strontium silver arsenide (SrAg2As2) (P4/nmm, #129) by PBEsol -> density ρ 6.997 g/cm^3, mean nearest-neighbour distance 2.744 Å, unit-cell edge length a 4.392 Å, c 11.15 Å, mean distance between the Ag site and its first-shell neighbors 2.657 Å
Nb3AlC2 (P63/mmc) by PBEsol -> density ρ 6.930 g/cm^3, mean nearest-neighbour distance 2.288 Å, unit-cell edge length a 3.094 Å, c 19.06 Å, mean distance between the Nb site and its first-shell neighbors 2.190 Å
Cs2BiSbTe4 (C2/m) by PBEsol -> density ρ 5.911 g/cm^3, mean nearest-neighbour distance 3.257 Å, unit-cell edge length a 17.80 Å, unit-cell edge length b 4.519 Å, c 7.814 Å, angle between the a and c axes of the conventional cell 98.34 degrees
niobium tungsten oxide (NbWO5) (Pmc21, #26) by PBE -> density ρ 4.726 g/cm^3, mean nearest-neighbour distance 1.852 Å, unit-cell edge length a 3.623 Å, unit-cell edge length b 5.752 Å, c 12.03 Å, Nb-site bond length averaged over the 5 nearest neighbours 1.956 Å
AgAl3 (R-3m) by PBE -> density ρ 4.669 g/cm^3, mean nearest-neighbour distance 2.842 Å, unit-cell edge length a 2.906 Å, c 27.54 Å, Ag-site bond length averaged over the 6 nearest neighbours 2.841 Å
ZrSi5C6 (R3, #146) by PBE -> density ρ 3.709 g/cm^3, mean nearest-neighbour distance 1.911 Å, unit-cell edge length a 5.573 Å, c 15.16 Å, Zr-site bond length averaged over the 4 nearest neighbours 2.183 Å
yuanjiangite (AuSn) by PBE -> density ρ 10.97 g/cm^3, mean nearest-neighbour distance 2.873 Å, unit-cell edge length a 4.415 Å, c 5.661 Å, Au-site bond length averaged over the 8 nearest neighbours 2.894 Å; vs experiment: density 11.6 g/cm³ (NiAs type), a = 4.31, c = 5.51 Å (NiAs type)
Nb2ZrN3 (I4/mmm) by PBEsol -> density ρ 8.068 g/cm^3, mean nearest-neighbour distance 2.178 Å, unit-cell edge length a 3.134 Å, c 13.37 Å, Nb-site bond length averaged over the 6 nearest neighbours 2.224 Å
Ti4CP2 (P-62m, #189) by PBE -> density ρ 4.586 g/cm^3, mean nearest-neighbour distance 2.241 Å, unit-cell edge length a 10.07 Å, c 3.280 Å, mean distance between the Ti site and its first-shell neighbors 2.150 Å
lead zirconium tin oxide (Pb3ZrSn2O9) (P-3m1, #164) by PBE -> density ρ 8.482 g/cm^3, mean nearest-neighbour distance 2.217 Å, unit-cell edge length a 5.865 Å, c 7.190 Å, Sn-site bond length averaged over the 6 nearest neighbours 2.070 Å
EuAu2Sn intermetallic (Fm-3m, #225), under biaxial strain of +2.4% in the (110) plane by PBEsol -> density ρ 12.47 g/cm^3, mean nearest-neighbour distance 2.995 Å, smallest first-neighbour distance of europium 3.049 Å, largest Eu–ligand distance in the first coordination shell 3.082 Å, lattice strain perpendicular to the (110) planes -2.796 %
KZnBi intermetallic (P4/nmm, #129) by PBEsol -> density ρ 5.794 g/cm^3, mean nearest-neighbour distance 3.069 Å, unit-cell edge length a 4.720 Å, c 8.065 Å, Zn-site bond length averaged over the 4 nearest neighbours 2.853 Å
BaSrZrPbO6 (F-43m) by PBEsol -> density ρ 6.937 g/cm^3, mean nearest-neighbour distance 2.251 Å, unit-cell edge length a 8.401 Å, Pb-site bond length averaged over the 6 nearest neighbours 2.139 Å
cadmium manganese telluride (CdMnTe2) (P4/mmm, #123) by PBE (remark: not the ground state) -> density ρ 6.540 g/cm^3, mean nearest-neighbour distance 2.986 Å, unit-cell edge length a 4.222 Å, c 6.018 Å, d_min(Cd–any atom) 2.986 Å
ordered SrHf0.5Zr0.5O3 (P4/mmm, #123) by PBE -> density ρ 6.253 g/cm^3, mean nearest-neighbour distance 2.245 Å, unit-cell edge length a 4.156 Å, c 8.315 Å, Sr-site bond length averaged over the 12 nearest neighbours 2.939 Å
tantalum tungsten telluride (TaWTe4) (P-6m2, #187) by rev-vdW-DF2 (remark: doubtful) -> density ρ 9.144 g/cm^3
thallium gold oxide (TlAuO) (Cmme, #67) by PBEsol -> density ρ 10.40 g/cm^3, mean nearest-neighbour distance 2.162 Å, unit-cell edge length a 6.706 Å, unit-cell edge length b 8.916 Å, c 4.458 Å, Tl-site bond length averaged over the 2 nearest neighbours 2.515 Å
platinum silicide (Pt2Si3) (P63/mmc, #194) by PBEsol -> density ρ 9.973 g/cm^3, mean nearest-neighbour distance 2.455 Å, unit-cell edge length a 3.903 Å, c 11.97 Å, mean distance between the Si site and its first-shell neighbors 2.711 Å; vs experiment: Pt2Si3 (P63/mmc): a = 3.841, c = 11.924 Å (film, X-ray diffraction)
SnCdSe2 (R-3m) by PBEsol -> density ρ 6.666 g/cm^3, mean nearest-neighbour distance 2.864 Å, unit-cell edge length a 4.122 Å, Cd-site bond length averaged over the 6 nearest neighbours 2.833 Å
TaRu2Co3 intermetallic (P3m1, #156) by PBEsol -> density ρ 12.25 g/cm^3, mean nearest-neighbour distance 2.502 Å, unit-cell edge length a 2.665 Å, c 12.34 Å, Ta-site bond length averaged over the 12 nearest neighbours 2.705 Å
AsNbO4 (Cmcm, #63) by PBE -> density ρ 4.659 g/cm^3, mean nearest-neighbour distance 1.893 Å, unit-cell edge length a 7.106 Å, unit-cell edge length b 7.493 Å, c 6.207 Å, Nb-site bond length averaged over the 6 nearest neighbours 2.008 Å
MgAl2S4 (Fd-3m), +1% biaxial strain in the (001) plane by PBEsol -> density ρ 2.598 g/cm^3, mean nearest-neighbour distance 2.416 Å, smallest first-neighbour distance of aluminum 2.415 Å, largest Al–ligand distance in the first coordination shell 2.437 Å, lattice strain perpendicular to the (001) planes -1.352 %
cobalt zirconium silicide (Co2ZrSi6) (P-3m1, #164) by PBEsol -> density ρ 4.849 g/cm^3, mean nearest-neighbour distance 2.322 Å, unit-cell edge length a 3.662 Å, c 11.14 Å, Zr-site bond length averaged over the 8 nearest neighbours 2.803 Å
beryllium zinc telluride (BeZn4Te5) (I-4m2, #119) by PBE -> density ρ 5.376 g/cm^3, mean nearest-neighbour distance 2.617 Å, unit-cell edge length a 4.289 Å, c 30.51 Å, Te-site bond length averaged over the 4 nearest neighbours 2.633 Å
ordered NiAsS1.5Se1.5 (R3, #146) by r²SCAN+rVV10 -> density ρ 5.067 g/cm^3, mean nearest-neighbour distance 2.334 Å, unit-cell edge length a 6.084 Å, c 18.41 Å, As-site bond length averaged over the 4 nearest neighbours 2.419 Å
In2AsN (Cm, #8) by PBEsol -> density ρ 6.336 g/cm^3, mean nearest-neighbour distance 2.282 Å, unit-cell edge length a 6.788 Å, unit-cell edge length b 11.63 Å, c 6.342 Å, angle between the a and c axes of the conventional cell 90.16 degrees
BTaC2 (P3m1, #156) by r2SCAN -> density ρ 8.597 g/cm^3, mean nearest-neighbour distance 1.859 Å, unit-cell edge length a 3.061 Å, c 10.27 Å, Ta-site bond length averaged over the 4 nearest neighbours 2.036 Å
AlPSe3 (R-3, #148) by r²SCAN+rVV10 -> density ρ 4.366 g/cm^3, mean nearest-neighbour distance 2.394 Å, unit-cell edge length a 6.379 Å, c 19.09 Å, Al-site bond length averaged over the 6 nearest neighbours 2.560 Å
ordered WS1.5Se0.5 (Imm2, #44) by r²SCAN+D3(BJ) -> density ρ 8.066 g/cm^3, mean nearest-neighbour distance 2.425 Å, unit-cell edge length a 3.201 Å, unit-cell edge length b 25.21 Å, c 5.540 Å, W-site bond length averaged over the 6 nearest neighbours 2.437 Å
C15 MgZn2 (Fd-3m, #227) by PBEsol -> density ρ 5.390 g/cm^3, mean nearest-neighbour distance 2.713 Å, unit-cell edge length a 7.257 Å, Mg-site bond length averaged over the 16 nearest neighbours 3.042 Å; vs experiment: MgZn2 (η', distorted Ni2In (B8_2) type, P21/m): density 4.34 g/cm³ (density from lattice constants, precipitate in Al-Zn-Mg alloy, electron diffraction)
ordered Sn0.25Si0.25Ge0.5 (P3m1, #156), P3m1 chemical order, 25% hetero-pairs by PBEsol -> density ρ 4.866 g/cm^3, mean nearest-neighbour distance 2.472 Å
PdFe intermetallic (R-3m, #166) by PBEsol (remark: not the ground state) -> density ρ 10.35 g/cm^3, mean nearest-neighbour distance 2.552 Å, unit-cell edge length a 2.652 Å, c 25.64 Å, Pd-site bond length averaged over the 12 nearest neighbours 2.679 Å